[revPBE+D3] half-Heusler CoHfSb [F-43m]: elastic modulus C33 = 306 GPa, elastic modulus C44 = 82.6 GPa, elastic modulus C66 = 82.6 GPa
[HSE06, corrected for spin-orbit coupling] Br2LaS2Sb [P21/c]: E_form = -1.47 eV per atom
[r²SCANh] A15 GaMo3: unit-cell parameter a = 4.924 Å [measured: a = 4.938 Å (2 K, diffraction)]
[r²SCAN0] scheelite-type BaMoO4 [I41/a] (remark: the highest of several in any direction): longitudinal optical phonon frequency at the Γ point = 954 cm^-1
[LDA] L12 Ni3Si: magnetization M = 0.00 μB per atom
[HSE06+D3] chromium nitride (Cr2N) [P-31m]: E_form = -0.34 eV per atom [measured: formation enthalpy -126 kJ/mol (298 K)]
[revTPSS] intermetallic Sc5Ga3 [P63/mcm]: volume per atom = 20.6 Å3/atom
[HSE06+D3] cubic Mg2Sn: volume per atom = 24.4 Å3/atom [measured: volume 25.73 Å³/atom (diffraction)]
[QSGW with the vertex] tetragonal BaO4W, on the r2SCAN structure: calculated min. direct gap = 8.17 eV
[r²SCAN+D4] NaAsSe2 [Pbca]: E_form = -0.64 eV per atom
[MS2] LiNO3 [R-3c]: unit-cell parameter a = 4.679 Å, cell length c = 15.034 Å [measured: a = 4.692, c = 15.22 Å]
[revPBE+D3] InTe-II: unit-cell parameter a = 6.154 Å [measured: a = 6.154 Å (NaCl type, metastable, retained from high pressure, X-ray powder diffraction)]
[optB88-vdW] SmScO3 [Pnma]: volume per atom = 12.8 Å3/atom [measured: volume 12.70 Å³/atom (diffraction)]
[revTPSS] intermetallic RhGa3 [P42/mnm]: E_form = -0.44 eV per atom [measured: formation enthalpy -179 kJ/mol (by direct synthesis calorimetry)]
[r²SCAN+D4] Ca2InNbO6 [P21/c]: E_form = -2.95 eV per atom
[BEEF-vdW] calcite-type BFeO3 (remark: in its own antiferromagnetic order): magnetization M = 0.00 μB per atom
[rev-vdW-DF2] matlockite-type ClLaO: E_form = -3.39 eV per atom [measured: formation enthalpy -1014 kJ/mol (powder, average of published experimental values)]
[PBE] iridium antimonide (IrSb3) [Im-3]: E_form = -0.32 eV per atom [measured: formation enthalpy -182 kJ/mol (powder, high-temperature direct synthesis calorimetry)]
[vdW-DF3-opt2] CePt [Cmcm]: site-resolved spin magnetic moment of Ce = 0.55 μ_B
[optB86b-vdW] delta′-LiAl3 [Pm-3m]: aggregate shear modulus = 43.5 GPa, aggregate Young's modulus = 106 GPa, isotropic transverse contraction ratio = 0.224, elastic modulus C11 = 134 GPa, elastic modulus C12 = 29.5 GPa, elastic modulus C13 = 29.5 GPa
[vdW-DF2] ErBiW2O9 [Pnma]: volume per atom = 14.6 Å3/atom [measured: volume 13.79 Å³/atom (293 K, diffraction)]
[BEEF-vdW] cubanite (CuFe2S3) [Pnma]: unit-cell parameter a = 6.291 Å, b lattice parameter = 11.111 Å, cell length c = 6.460 Å [measured: a = 6.234, b = 11.12, c = 6.468 Å (X-ray focusing powder camera, on the paper's own axes)]
[vdW-DF3-opt2] tetragonal zircon BiVO4 [I41/amd]: unit-cell parameter a = 7.324 Å, cell length c = 6.458 Å [measured: a = 7.3, c = 6.457 Å (powder)]
[MS2] CrF3 [R-3c]: E_form = -2.87 eV per atom [measured: formation enthalpy -1159 kJ/mol, or -3.003 eV/atom (298 K)]
[PBEsol] layered CoLiO2 [R-3m] (remark: without LO-TO splitting): maximum zone-center phonon frequency (no LO-TO splitting) = 585 cm^-1 [measured: highest zone-centre phonon 595 cm⁻¹ (rhombohedral layered, Raman spectroscopy)]
[r²SCAN+D4] lanthanum copper manganese sulfide (La4Cu6MnS10) [P-1] (remark: in its own antiferromagnetic order): magnetization M = 0.00 μB per atom
[LDA] rhodochrosite (CMnO3) [R-3c]: calculated min. direct gap = 1.54 eV
[optB86b-vdW] Co3S4 [Fd-3m]: E_form = -0.53 eV per atom [measured: formation enthalpy -359 kJ/mol (cubic, 298 K)]
[HSEsol] BaMgF4 [Cmc21]: electronic contribution to the dielectric constant = 2.20
[r²SCAN+rVV10] yttrium cobalt boride (YCo3B2) [P6/mmm]: site-resolved spin magnetic moment of Co = 0.61 μ_B
[BLYP] La3CuO2S3 [Pnma]: unit-cell parameter a = 14.372 Å, b lattice parameter = 4.014 Å, cell length c = 12.863 Å [measured: a = 14.032, b = 3.934, c = 12.521 Å (diffraction, on the paper's own axes)]
[PBEsol] cesium mercury sulfide (Cs2Hg6S7) [P42nm]: unit-cell parameter a = 13.960 Å, cell length c = 4.157 Å [measured: a = 13.958, c = 4.159 Å (tetragonal)]